Simulation summary

Compound  Space group  Theory  Remark  Ratio of bulk modulus to shear modulus  Speed of longitudinal sound waves [km s⁻¹]  Transverse sound velocity [km s⁻¹]  Mean sound velocity vm [km s⁻¹]  Debye temperature (ΘD) [K]  κ_min [W/(m·K)]  measured
CrMg3N4  Pmn2_1, no. 31  r2SCAN  -  2.25  8.27  4.37  4.88  635  1.8  -
ZnCu3  Pm-3m, no. 221  r2SCAN  metallic, and in good metals electrons carry most of the heat  2.96  4.92  2.38  2.67  348  1.0  -
Sc4Ba3O9  R-3, no. 148  r2SCAN  -  1.96  6.46  3.56  3.97  486  1.3  -
C2H4NaO6P  P2/c  r2SCAN+rVV10  -  1.51  4.75  2.81  3.12  430  1.2  -
La3Pd4Zn4  Immm  r2SCAN  metallic, and in good metals electrons carry most of the heat  4.59  3.69  1.52  1.72  187  0.50  -
In2Rh3Ba  P6/mmm, no. 191  r2SCAN  metallic, and in good metals electrons carry most of the heat  2.01  4.44  2.43  2.71  292  0.68  -
Rh3Tl2RbF12  R-3m, no. 166  r2SCAN  -  2.22  3.03  1.60  1.79  211  0.54  -
MgCaBa2  P4/mmm, no. 123  r2SCAN  metallic, and in good metals electrons carry most of the heat  1.88  2.82  1.58  1.75  143  0.25  -
Nb3InLiCl9  P-1, no. 2  r2SCAN  -  1.91  3.18  1.77  1.97  205  0.46  -
Mo4GaSe8  R3m, no. 160  r2SCAN  -  1.69  4.72  2.71  3.01  327  0.75  -
Ag2InAlO4  P-3m1  r2SCAN  -  3.72  5.36  2.39  2.69  343  1.0  -
MnBaP2Se8  P-3, no. 147  r2SCAN+rVV10  -  1.43  3.69  2.22  2.45  251  0.54  -
CrSi2  Fddd  r2SCAN  -  1.39  9.05  5.49  6.06  798  2.2  CrSi2 (P6222): Debye temperature = 793 K (single crystal, from elastic constants, from the single-crystal elastic constants of Nakamura)
CoY2Si3  P6/mmm, no. 191  r2SCAN  metallic, and in good metals electrons carry most of the heat  1.39  6.71  4.06  4.49  507  1.2  -
SmYbSe3  Cmcm  r2SCAN+rVV10  -  2.57  3.75  1.89  2.12  214  0.48  -
Cu3Sm3Sb4  I-43d, no. 220  r2SCAN  -  1.48  4.30  2.56  2.84  299  0.66  -
Pt5NbTi4  P4/mmm, no. 123  r2SCAN  metallic, and in good metals electrons carry most of the heat  2.13  5.13  2.76  3.08  367  0.95  -
Hf3MnSe8  R-3m, no. 166  r2SCAN+rVV10  metallic, and in good metals electrons carry most of the heat  1.96  2.85  1.57  1.75  179  0.39  -
Na5Fe3F14  P21/c  r2SCAN+U  -  1.67  4.86  2.81  3.11  398  1.1  -
Zr2AlFeCa3SiO12  I-42d, no. 122  r2SCAN+U  -  1.89  7.44  4.14  4.61  594  1.6  -
V2O3F  Cmcm, no. 63  r2SCAN+U  -  1.92  7.40  4.10  4.57  620  1.8  -
CrBiGeO5  P-1, no. 2  r2SCAN+U  -  1.82  5.34  3.01  3.35  434  1.2  -
Zr4O5N2  P1, no. 1  r2SCAN  -  1.98  7.94  4.36  4.86  633  1.8  -
Rh3Ni3V2  Pmmm, no. 47  r2SCAN  metallic, and in good metals electrons carry most of the heat  1.94  6.33  3.50  3.90  503  1.4  -
In5Ir2La4  P2/m, no. 10  r2SCAN  metallic, and in good metals electrons carry most of the heat  2.40  3.39  1.75  1.96  194  0.42  -
Fe3Sb  Fm-3m  r2SCAN  metallic, and in good metals electrons carry most of the heat  3.52  4.55  2.06  2.33  291  0.85  -
Cu3VSeS3  R3m  r2SCAN  -  1.67  4.33  2.50  2.77  304  0.71  -
Ba2NiO6H6  P2_1/c, no. 14  r2SCAN+U  -  2.34  3.88  2.03  2.27  308  0.92  -
Al5CuTi6  Cmmm, no. 65  r2SCAN  metallic, and in good metals electrons carry most of the heat  1.57  7.15  4.20  4.66  551  1.4  -
Ir2CrAl  I4/mmm  r2SCAN  metallic, and in good metals electrons carry most of the heat  1.86  5.53  3.09  3.44  429  1.1  -
Co2Fe3VP6O24  P1, no. 1  r2SCAN+U  -  2.70  7.81  3.89  4.36  568  1.7  -
VY3B7  Cmcm, no. 63  r2SCAN  metallic, and in good metals electrons carry most of the heat  1.12  8.48  5.41  5.95  779  2.1  -